## barium hafnium sulfide (Ba2HfS4) (No. 139), (001) in-plane biaxial strain of -1.5%
r²SCAN results
lattice constant a: 4.873 Å
lattice constant c: 15.93 Å
density: 5.105 g/cm³
mean distance to the nearest neighbour: 2.668 Å
shortest distance from Ba to its first shell of neighbours: 3.105 Å
longest distance from Ba to its first shell of neighbours: 3.458 Å
observed: unstrained Ba2HfS4 (I4/mmm): a = 4.834, c = 15.842 Å (powder X-ray diffraction)

## RbAuO2 (C2/m)
HSE06+BSE results
median energy of the optical transitions: 6.752 eV

## BiSbSeTe2 (No. 10)
LDA results
formation energy: -0.22 eV per atom

## Sc2InAl2GaN6 (Pm)
HSE06 results
highest zone-centre vibration of the computed cell: 727.8 cm⁻¹
energy of mixing from Sc2InGa3N6 and Sc2InAl3N6 in the Pm structure: 10.27 meV/atom

## AlInO2 (I4mm), -2% uniaxial strain along [110]
HSE06 results
theoretical band gap: 3.47 eV

## indium bismuth tantalum oxide (In3BiTa4O16) (No. 1)
r2SCAN+D3(BJ)-ATM results
electron effective mass: 1.36 electron masses

## lead tin telluride (PbSn5Te6) (No. 12)
HSE06 results
remark: doubtful
hole mass (harmonic mean over directions): 0.049 m_e

## Ba2PSbO6 (No. 225)
r²SCAN results
transverse speed of sound in a polycrystal: 3.408 km/s
elastic Debye temperature: 479.6 K

## Zr-Au-Ga-Sn compound ZrAuGaSn (No. 2)
MS-PBEl results
volume: 19.1 Å³ per atom

## potassium lanthanum titanium oxide (KLaTi2O6) (No. 123)
PBEsol results
formation energy: -3.17 eV per atom

## ordered PdSi0.25Ge0.75 (No. 25)
r²SCAN results
remark: doubtful
density of states within about 0.2 eV of the Fermi level: 0.635 states/eV per atom

## yttrium tantalum arsenide (YTaAs) (No. 139)
optB88-vdW results
formation energy: -0.83 eV per atom

## strontium aluminum bismuth oxide (Sr2AlBiO6) (No. 87)
HSE06 results
volume: 12.4 Å³ per atom

## strontium iridium rhodium nitride (Sr2IrRhN2) (No. 47)
LDA results
volume: 17.7 Å³ per atom

## KLiSnS2 (C2/m), at 3 GPa
PET-MAD-S 1.6+D3(BJ) (machine-learned potential) results
lowest optical phonon at the zone centre (negative if imaginary): 30.91 cm⁻¹

## Sc-Co-Al-Ga compound Sc3CoAl3Ga2 (No. 189)
HSE06 results
theoretical band gap: 0.00 eV

## Al3N2P (No. 156), strained +4.5% in shear between [0001] and [11-20]
SevenNet-0 (machine-learned potential) results
energy relative to the unstrained cell: 3.944 meV/atom
shear stress: 2.121 GPa

## In2Al2PAs3 (P3m1)
SOGGA results
theoretical band gap: 0.81 eV

## ordered Hf0.25Zr0.75Zn (No. 229)
PBEsol results
bulk modulus: 121 GPa

## lithium mercury iodide (LiHgI3) (No. 12)
PET-OMat-S (machine-learned potential) results
bulk modulus: 11 GPa

## Cu2SiS2Te (No. 44), at 8 gigapascals
r²SCAN results
longest distance from S to its first shell of neighbours: 2.233 Å
change in volume: -8.274 %

## Y2TeS (R-3m)
SevenNet-l3i5 (machine-learned potential) results
volume: 25.4 Å³ per atom

## epsilon-Ti2N (No. 136), ε_[110] = +1.5%, uniaxial
PBEsol results
volume: 12.1 Å³ per atom
observed: unstrained Ti2N (P42/mnm): volume 12.37 Å³/atom (diffraction)

## BaSrPdZn (R3m)
optB86b-vdW results
volume: 34.3 Å³ per atom